r²SCAN+U gives ScPO$_{4}$ (Pnma) a mean atomic volume of 12.9 A^3/atom. As measured, ScPO4 (I41/amd) has a volume of 10.50 Å³/atom (diffraction).
r²SCAN gives the (11$\bar{2}$1) facet of CaCu$_{5}$ (P6/mmm) a work function Φ of 3.75 eV.
r²SCAN predicts that TlCa3N (110) (Pm-3m) has a surface formation energy of 0.87 J m-2.
r²SCAN+rVV10 gives the (11$\bar{2}$3) facet of GaSn$_{6}$Te$_{8}$ (R$\bar{3}$) a work function Φ of 4.84 eV.
r²SCAN predicts that brown phase BaNd$_{2}$CuO$_{5}$ has a mean atomic volume of 14.6 A^3/atom. In experiments on it, the volume is 14.49 Å³/atom (diffraction).
r²SCAN+rVV10 gives ordered Hg$_{0.2}$Zn$_{0.8}$S (I$\bar{4}$) a G of 30 GPa and an E of 79 GPa.
PBEsol gives the (20$\bar{1}$) facet of Hf$_{4}$NiGe$_{4}$ (C2/m) (spin polarization neglected) a surface formation energy of 1.65 J m-2.
r²SCAN+rVV10 gives scheelite ZrGeO$_{4}$ a theoretical VBM–CBM gap of 4.62 eV.